SrAlSiN3 [P21] / a calculation of Ce³⁺'s light (r2SCAN+U ΔSCF and a learned potential's force constants) / width per band of the emission doublet of trivalent cerium at 300 K: 238 meV
Ba2MgO3 [C2/c] / a calculation of Ce³⁺'s light (r2SCAN+U ΔSCF and a learned potential's force constants) / width per band of the emission doublet of trivalent cerium at 300 K: 365 meV
Gd3AlO6 [Cmc21] / a calculation of Ce³⁺'s light (PBEsol ΔSCF and a learned potential's force constants) / width per band of the emission doublet of trivalent cerium at 300 K: 337 meV
BaSiN2 [Cmce] / a calculation of Ce³⁺'s light (r2SCAN+U ΔSCF and a learned potential's force constants) / width per band of the emission doublet of trivalent cerium at 300 K: 358 meV